Calculations on Al3BNP3 (Cm, monoclinic) (-2% (010) biaxial strain) with PET-MAD-S 1.6 (machine-learned potential) yield an atomic volume of 15 Å³/atom. With SCAN, we obtain for Hf2Ir2Co2GaAl (P-4m2, tetragonal) a density of states within about 0.2 eV of the Fermi energy of 0.233 states/eV per atom, a spin polarization near EF of 98.86 % and a largest local spin magnetic moment μ_spin of 1.291 μ_B. Calculations on LuOF (R-3m, rhombohedral) with GGA-PBEsol yield a bulk modulus B0 of 154 GPa. Calculations on Ru4Cu3Al3 (Cm) with PET-OMat-S (machine-learned potential) yield an atomic volume of 13 Å³/atom. Calculations on chalcopyrite CdSiP2 (-0.8% strain applied along the [110] axis) with evGW0@PBEsol yield a calculated bandgap of 1.9 eV. Experimentally, unstrained CdSiP2 (chalcopyrite, I-42d) has a band gap of 2.15 eV. With MACE-MPA-0 (machine-learned potential), we obtain for Ba2CoZnSe6 (Fm-3m, cubic) an enthalpy of formation of -0.8 eV per atom. Calculations on Ni3Bi (I4/mmm, tetragonal) with WC yield a density of states within about 0.2 eV of the Fermi energy of 0.893 states/eV per atom and a ⟨vF⟩ of 3.253 10⁵ m/s. Calculations on Ba3BiAs4 (Immm, orthorhombic) (+2.25% strain applied along the [001] axis) with BEEF-vdW (remark: doubtful) yield a density of states within about 0.2 eV of the Fermi energy of 0.341 states/eV per atom. Calculations on MgSn2Zn3O6 (P4mm) with HSE06+D3(BJ) yield a calculated smallest valence-to-conduction band gap at the same k-point of 2.610 eV and a median energy of optical excitations of 7.292 eV. Calculations on Ti6CoS2 (P-62m, hexagonal) (strained +1.8% in shear between [0001] and [1-100]) with SevenNet-l3i5 (machine-learned potential) yield an energy relative to the unstrained structure of 0.862 meV/atom and a tangential stress of 1.071 GPa. Calculations on Mn5Mo2 (I4/mmm, tetragonal) with PET-OMat-S (machine-learned potential) yield a bulk modulus B0 of 141 GPa. With HSE, we obtain for CuPS3 (P42/mnm, tetragonal) (3 GPa) an effective mass of electrons of 1.16 m_e. Calculations on MoPt5Cu4 (P4/mmm, tetragonal) (+1% (001) biaxial strain) with EAM (force field) yield an atomic volume of 13 Å³/atom. Calculations on C5H8N4O4 (Cc, monoclinic) (4 GPa) with LDA yield a hole effective mass (harmonic mean over directions) of 2.449 m_e. Calculations on rock-salt YN (Fm-3m) (-0.8% biaxial strain in the (110) plane) with HSE yield a calculated smallest valence-to-conduction band gap at the same k-point of 1.481 eV, an energy relative to the unstrained structure of 2.412 meV/atom and an average in-plane stress (tensile positive) of -3.229 GPa. As measured, unstrained YN (Fm-3m) has a smallest direct gap of 1.45 eV (powder, optical absorption edge). With r²SCAN, we obtain for Sr2PtCd (R3m, rhombohedral) a density of states within about 0.2 eV of the Fermi energy of 0.567 states/eV per atom.